1. CoAl3O6 in R3, No. 146: r2SCAN bulk modulus 259 GPa
2. Ba3Tm2Lu2O9 in R3, No. 146: r2SCAN density 7.97 g/cm³, energy above competing phases 1 meV/atom
3. monoclinic SrAl2O4: HSE06 computed band gap 5.95 eV; vs expt.: band gap 6.5 eV
4. LaBi3Ge3Se3S9 in Cc: HSE06 computed band gap 2.19 eV
5. RhSn(10-10) surface in P-62m, No. 189: r2SCAN work function 4.26 eV
6. Y4GeSi3O14 in Pm, No. 6: r2SCAN bulk modulus 112 GPa
7. Mn3Te in Cmcm, double counting: fixed, bands: r2scan, kelvin: 600: r2SCAN+DMFT at 600 K with a fixed double counting resistivity's change with a tenth of the assumed scattering rate 1 %, paramagnet's power factor at 600 K by DMFT 0.1 μW/(cm K²), paramagnet's electronic thermal conductivity at 600 K by DMFT 4.8 W/(m K)
8. MgCu6Zn5 in P3m1, No. 156: r2SCAN shear modulus 38 GPa, Young's modulus 101 GPa
9. Ag2Ge2Sb2Se5S in Pc: r2SCAN with the gap of HSE06, with independent particles highest principal refractive index at 1550 nm 3.88
10. Li3UO3N in Imm2, No. 44: r2SCAN density 6.41 g/cm³, energy above competing phases 32 meV/atom, cohesive energy 5.29 eV/atom
11. Be3MoN4(120) surface in Pmn21, No. 31: r2SCAN surface energy 1.08 J/m2
12. ScZrTc4 in P-3m1, No. 164: r2SCAN shear modulus 36 GPa, Young's modulus 102 GPa
13. Hg2GeSe4 in I-42m, No. 121, carriers: holes: a thermal average over PBEsol's bands (fitted to HSE06's, with spin-orbit coupling) holes' conductivity mass on HSE06's bands 0.487 mₑ
14. Bi2Ir2O7 in P21, No. 4: r2SCAN volume 12.7 Å³/atom
15. Hf3NbRe3Os in P4mm: r2SCAN+rVV10 bulk modulus 241 GPa
16. ScGaTi2NbSbO12 in Cm: r2SCAN bulk modulus 196 GPa
17. GeSiTe3 in R3m, No. 160, spin-orbit: if heavy: Eliashberg theory (on r2SCAN's linear response, with PBEsol's spin-orbit correction) superconducting temperature by isotropic Eliashberg theory 0.5 K, superconducting temperature by anisotropic Eliashberg theory in r2SCAN, with any correction for spin-orbit coupling 0.7 K, electron-phonon coupling λ 0.48, logarithmic mean energy of the phonons that couple in r2SCAN, with any correction for spin-orbit coupling 8.4 meV, Sommerfeld coefficient γ in r2SCAN, with any correction for spin-orbit coupling 4.86 mJ/(mol K²), London penetration depth without defects in r2SCAN, with any correction for spin-orbit coupling 81 nm
18. LuY6SbSe7 in F-43m, No. 216: r2SCAN density 5.85 g/cm³, energy above competing phases 10 meV/atom, cohesive energy 5.28 eV/atom, states at Fermi level 0.36 per eV per atom
19. Ni2PdO4 in Cmmm, No. 65: r2SCAN+U shear modulus 73 GPa, Young's modulus 188 GPa
20. HgNiO2 in R-3m, No. 166: r2SCAN+U computed least direct gap 1.43 eV
21. Fe4Te5 in P2/c, No. 13: r2SCAN density 5.50 g/cm³, energy above competing phases -7 meV/atom, cohesive energy 3.46 eV/atom
22. BeGeN2 in P-4m2, No. 115: r2SCAN+rVV10 density 4.97 g/cm³, energy above competing phases -169 meV/atom, cohesive energy 5.21 eV/atom
23. Sn3WO6 in P21/m, No. 11: r2SCAN net magnetic moment 0.00 μB/atom
24. CdZnSeS in R3m, No. 160: perturbation theory (r2SCAN) electronic permittivity, as AMSET was given it 6.1
25. Sc3OsC4 in Immm, No. 71: r2SCAN+rVV10 shear modulus 130 GPa, Young's modulus 323 GPa
26. RbNbSe3 in P212121, No. 19, temperature: 600, bands: hse06, carriers: electrons, doping: 19: AMSET without the carriers' screening of phonons (r2SCAN's bands fitted to HSE06's, with spin-orbit coupling) Seebeck coefficient with 10¹⁹ electrons per cm³ at 600 K by AMSET -446 μV/K, peak power factor with electrons at 600 K by AMSET 3.2 μW/(cm K²), peak power factor with electrons at 600 K by AMSET along the best axis 9.2 μW/(cm K²), ratio of the best axis's peak power factor with electrons at 600 K by AMSET to the worst axis's at that doping 57.1, peak figure of merit with electrons at 600 K for an assumed lattice 0.18
27. Sc2Pt3Zn14 in R-3m, No. 166, no spin: r2SCAN formation energy -0.43 eV/atom
28. NaCl in P63/mmc, No. 194: r2SCAN net magnetic moment 0.00 μB/atom
29. GaAlH4S2BrCl5 in P1, No. 1: r2SCAN+rVV10 density 2.35 g/cm³, energy above competing phases -29 meV/atom, cohesive energy 3.15 eV/atom
30. Cu6Cr3RhMo4O24 in P1: HSE06 computed least direct gap 1.81 eV
31. WSb2O6 in Pc, No. 7: HSE06 computed band gap 3.02 eV; vs expt.: WSb2O6 (P-1): band gap 2.42 eV (nanostructure, UV-vis absorption edge of a suspension)
32. KTaTe2 in P63/mmc, No. 194: r2SCAN+rVV10 bulk modulus 52 GPa